Computed values

r²SCAN+D3(BJ) predicts that GaTe [R-3m] (-0.75% uniaxial strain along [11-20]) (remark: without LO-TO splitting) has an ω_max(Γ) of 291 cm⁻¹. Experiment gives unstrained GaTe (monoclinic, C2/m) a highest zone-centre phonon of 283.8 cm⁻¹ (angle-resolved polarized Raman).
PET-OMat-S (machine-learned potential) gives La2Zn2Sn [Immm] (remark: without LO-TO splitting) an ω_max(Γ) of 169 cm⁻¹.
HSE06 hybrid DFT predicts that RbBrCl2 [R-3m, no. 166] (remark: without LO-TO splitting) has an ω_max(Γ) of 282 cm⁻¹.
DFT (PBEsol) predicts that BaWS4 [I41/a] (remark: without LO-TO splitting) has an ω_max(Γ) of 479 cm⁻¹.
r2SCAN meta-GGA predicts that KInC2O6 [R-3] (+0.8% biaxial strain in the (0001) plane) (remark: without LO-TO splitting) has an ω_max(Γ) of 1410 cm⁻¹.
r²SCAN+D3(BJ) gives FrBe2BO3F2 [R32, no. 155] (remark: without LO-TO splitting) an ω_max(Γ) of 1300 cm⁻¹.
DFT-LDA gives Ta2WRh [Fm-3m, no. 225] (remark: without LO-TO splitting) an ω_max(Γ) of 190 cm⁻¹.
DFT (PBEsol) predicts that Zr3AgZn2 [P4mm, no. 99] (remark: without LO-TO splitting) has an ω_max(Γ) of 197 cm⁻¹.
r2SCAN meta-GGA predicts that PbZn2SeTe2 [Cm] (remark: without LO-TO splitting) has an ω_max(Γ) of 220 cm⁻¹.
DFT (PBEsol) predicts that PdCu4Sb [F-43m, no. 216] (pressurized to 4 GPa) (remark: without LO-TO splitting) has an ω_max(Γ) of 354 cm⁻¹.
PET-OMat-S (machine-learned potential) gives RuRh2Pt [I-4m2] (+1.5% uniaxial strain along [001]) (remark: without LO-TO splitting) an ω_max(Γ) of 197 cm⁻¹.
r2SCAN meta-GGA gives In2O3 [C2/m] (+1.5% uniaxial strain along [100]) (remark: without LO-TO splitting) an ω_max(Γ) of 627 cm⁻¹. Experimentally, In2O3 (Ia-3) has a highest zone-centre phonon of 636 cm⁻¹ (at 10 K, by Raman spectroscopy, on a single crystal).
rVV10 predicts that L12 Pt3Ag [Pm-3m] (+1.6% uniaxial strain along [001], other dimensions held) (remark: without LO-TO splitting) has an ω_max(Γ) of 182 cm⁻¹.
rigid-ion Morse (force field) gives cubic calcium metasilicate perovskite (biaxially strained by +4.5% in the (110) plane, cell otherwise fixed) (remark: without LO-TO splitting) an ω_max(Γ) of 791 cm⁻¹.
MACE-MPA-0+D3(BJ) (machine-learned potential) predicts that barium disulfide [Immm, no. 71] (biaxially strained by +2.4% in the (010) plane) (remark: without LO-TO splitting) has an ω_max(Γ) of 457 cm⁻¹. When BaS2 (C2/c) is measured, the highest zone-centre phonon is 474 cm⁻¹ (nanostructure, Raman).
HSE06 hybrid DFT predicts that Mg2Zn3Se4Te [R3m, no. 160] (-2.4% uniaxial strain parallel to [1-100]) (remark: without LO-TO splitting) has an ω_max(Γ) of 339 cm⁻¹.
r²SCAN+rVV10 gives CoPtSe4 [P2/m] (+1.5% uniaxial strain along [010]) (remark: without LO-TO splitting) an ω_max(Γ) of 282 cm⁻¹.
rVV10 gives AuSbS3 [Cmc21, no. 36] (remark: without LO-TO splitting) an ω_max(Γ) of 337 cm⁻¹.
r2SCAN meta-GGA gives rhombohedral BTO (biaxially strained by +1.6% in the (11-20) plane) (remark: without LO-TO splitting) an ω_max(Γ) of 561 cm⁻¹. When unstrained BaTiO3 (R3m) is measured, the highest zone-centre phonon is 522 cm⁻¹ (single crystal, Raman scattering).
DFT (PBEsol) gives NaLaIn2Br6 [R3, no. 146] (remark: without LO-TO splitting) an ω_max(Γ) of 158 cm⁻¹.
r2SCAN meta-GGA predicts that CdZrF6 [Fm-3m] (remark: without LO-TO splitting) has an ω_max(Γ) of 645 cm⁻¹.
DFT (PBEsol) predicts that IrAg7 [Fm-3m, no. 225] (biaxially strained by +3% in the (001) plane) (remark: without LO-TO splitting) has an ω_max(Γ) of 190 cm⁻¹.
PET-OMat-S (machine-learned potential) predicts that HgZn4Te5 [I-4m2, no. 119] (remark: without LO-TO splitting) has an ω_max(Γ) of 185 cm⁻¹.
r2SCAN meta-GGA gives Cd2AsCl [I-42d] (remark: without LO-TO splitting) an ω_max(Γ) of 245 cm⁻¹.